Calculated properties

- GdNb2O6 (P-1): r2SCAN C44 60.3 GPa, C55 51.3 GPa, C66 78.1 GPa, C14 3.1 GPa, C15 -14.4 GPa, C16 18.8 GPa
- ZrTiO4 (I41md): r2SCAN band-gap shift per unit pressure 9.6 meV/GPa, calculated derivative of the band gap with respect to ln V -2.05 eV, calculated direct-gap volume deformation potential a_V -2.09 eV, hydrostatic bulk modulus 213 GPa; vs observed: ZrTiO4 (columbite-type (alpha-PbO2), disordered cations, Pbcn): bulk modulus = 144 GPa (ceramic, 300 K, high-pressure x-ray diffraction)
- CdCeO8P2 (I-4m2, #119): HSE06 calculated electronic band gap 3.07 eV
- NbPd8V2 (C2/m, #12): r2SCAN V–Pd nearest-neighbor distance 2.65 angstrom, Nb–Pd nearest-neighbor distance 2.74 angstrom
- CuF6KSc (C2, #5): r2SCAN+U spin splitting between the valence band edges 0.58 eV, conduction band edge splitting ΔE_c between spin channels 2.91 eV
- BaNb2O11V2 (R-3m, #166): r2SCAN electron eff. mass (ab plane) 0.87 m0, electron effective mass along the c axis 3.2 m0
- Co3RuY2 (R-3m, #166): r2SCAN absorptive part of the interband relative permittivity at 3 eV 16, absorptive part of the interband relative permittivity at 5 eV 7.3
- Ir2Mg8Ru (Immm, #71): r2SCAN color coordinate L* 81, CIELAB a* (+ red, − green) -2, b* coordinate in CIELAB colour space 2, CIELAB chroma C* 3